First-principles data

Q: What does LAK give for Nb4TiC3 (space group P63/mmc, no. 194) (at 16 GPa)?
A: The theoretical electronic band gap is 0.00 eV.

Q: What does DFT-HSE06 give for GaAlAs2 (space group P3m1, no. 156)?
A: The theoretical electronic band gap is 1.62 eV.

Q: What does HISS give for 2H-NbSe2 (space group P63/mmc)?
A: The theoretical electronic band gap is 0.00 eV.
In the lab, it shows a band gap of 0 eV (a metal, no gap).

Task: estimate the DFT-PBEsol result for Ag2HgGeSe2Te2 (space group C2).
Answer: theoretical electronic band gap 0.00 eV